With r2SCAN, we obtain for HfBeSi (space group P63/mmc) a bulk elastic modulus of 153 GPa.
Calculations on hexagonal MoTe₂ with r²SCAN+rVV10 yield a bulk elastic modulus of 40 GPa. In the lab, it shows a bulk modulus of 39.4 GPa (by x-ray diffraction under pressure, on a powder).
With r2SCAN, we obtain for La4ZrN4 (space group C2/m) a bulk elastic modulus of 71 GPa.
With r2SCAN, we obtain for Al₃₁O₄₈Ru (space group R3) a bulk elastic modulus of 256 GPa.
With r2SCAN, we obtain for BaHgSe₂ (space group Pmc2₁) a bulk elastic modulus of 34 GPa.
Calculations on paulmooreite (As₂O₅Pb₂) with r2SCAN yield a bulk elastic modulus of 28 GPa.
With r2SCAN, we obtain for FeHf₁₆O₄₈Zn₁₅ (space group P1) a bulk elastic modulus of 199 GPa.
Calculations on AuBi (space group P6₃/mmc) with r²SCAN+rVV10 yield a bulk elastic modulus of 91 GPa.